Computed values

According to DFT-PBEsol, K3Cl2Br (space group P-3m1) (+2% biaxial strain in the (0001) plane) has a reciprocal of the direction-averaged inverse hole effective mass of 1.248 mₑ.

At the DFT-PBE level, Mg4SiGe (space group P4/mmm) (+3% uniaxial strain along [100], other dimensions held) shows an E_strained − E_unstrained of 6.281 meV per atom and a uniaxial stress (+ tensile, − compressive) of 2.935 GPa.

According to PET-OMat-S (machine-learned potential), HfZrSi2O8 (space group I-4m2) (-0.5% biaxial strain in the (110) plane) has a V/N of 11.0 A^3/atom.

At the SCAN level, Ga3BSb4 (space group R3m) shows a calculated band gap of 0.00 eV.

According to GW (G0W0 from PBE), HO2Sc (space group Cmc21) (pressure: 6 GPa) has a calculated band gap of 6.82 eV.

According to HSE06@PBE, B2NP (space group P3m1) has a calculated band gap of 1.26 eV.

At the rSCAN level, PbCdSeTe (space group Amm2) shows a calculated band gap of 0.00 eV.

At the rev-vdW-DF2 level, CuHg2Sn (space group Fm-3m) (at the lattice parameters of Rh2CuSn) shows a density of states within about 0.2 eV of the Fermi energy of 0.420 states/eV per atom and an average band velocity magnitude at EF of 11.58 10⁵ m/s.

According to DFT (LDA), CdZnTe2 (space group P3m1) has a conduction-band effective mass of 0.07 mₑ.

According to DFT-r2SCAN, GeO6Ti2 (space group C222) (remark: doubtful: it includes the strain energy of another functional's geometry) has a formation energy from the elements of -2.70 eV per atom.

At the DFT-r2SCAN level, Cr2S2O9 (space group Fdd2) shows a maximum local spin moment of 1.150 μB.

At the DFT-PBE level, ordered ZnSe0.75Te0.25 (space group Cm) shows a calculated band gap of 0.93 eV.

According to PET-OMat-S (machine-learned potential), gamma-O7Si2Y2 (space group P21/c) (-2.25% biaxial strain parallel to (001)) has an E_strained − E_unstrained of 9.308 meV per atom and an average in-plane stress (tensile positive) of -5.058 GPa.

According to AM05, MgTiO3 (space group I4/mcm) (remark: doubtful) has a reciprocal of the direction-averaged inverse hole effective mass of 0.630 mₑ.

At the GW (G0W0 from PBE) level, AlGaIn2N4 (space group P3m1) shows a calculated band gap of 1.11 eV.

At the PET-MAD-S 1.6 (machine-learned potential) level, 4H-CSi (space group P63mc) (pressure: 5 GPa) (remark: without LO-TO splitting) shows a highest-frequency Γ mode without LO–TO splitting of 928 cm⁻¹. As measured, CSi (3-layer polytype, F-43m) at ambient pressure has a highest zone-centre phonon of 795 cm⁻¹ (Raman).

At the WC level, Fe3MnPd4 (space group I4/mmm) shows a calculated band gap of 0.00 eV.

At the DFT-PBE level, AlGaIn2Sb4 (space group R3m) shows a lattice parameter a of 4.546 angstrom, a c of 44.59 angstrom, a crystal density of 5.077 g cm⁻³, an avg. NN distance rNN of 2.741 angstrom, a minimum distance from Sb to its nearest neighbors of 2.693 angstrom and a longest Sb–X distance (X = first-shell neighbor) of 2.871 angstrom.

According to DFT-PBE, an ultrathin sheet of SZn has an avg. NN distance rNN of 2.245 angstrom, a separation of the outermost nuclei along the surface normal of 0.000 angstrom, a lattice parameter a of 3.889 angstrom and a mean distance between the zinc site and the 3 closest atoms of 2.245 angstrom.

At the DFT (LDA) level, FeRuS4 (space group P2/m) shows a calculated band gap of 0.73 eV.

At the DFT (LDA) level, 2H-S2Sn (space group P-3m1) ([11-20], [0001] shear strain component = +0.75%) (remark: doubtful: it includes the strain energy of another functional's geometry) shows an E_strained − E_unstrained of 0.026 meV per atom.

At the PET-OMat-S (machine-learned potential) level, ordered Si0.5Ge0.5 (space group P-6m2) (+2% axial strain in the [11-20] direction) (remark: without LO-TO splitting) shows a highest-frequency Γ mode without LO–TO splitting of 447 cm⁻¹. In experiments on Si0.5Ge0.5 (diamond-type random alloy, Fd-3m), the highest zone-centre phonon is 490 cm⁻¹ (film, 300 K, Raman scattering).

At the PET-OMat-S (machine-learned potential) level, ordered Ga0.5Al0.5N (space group P3m1) (+1% biaxial strain parallel to (0001)) shows a frequency of the lowest Γ-point optical mode (negative values denote imaginary frequencies) of 185.2 cm⁻¹.

At the DFT-PBEsol level, N3NbTaTi (space group C2/m) shows a formation energy from the elements of -1.42 eV per atom.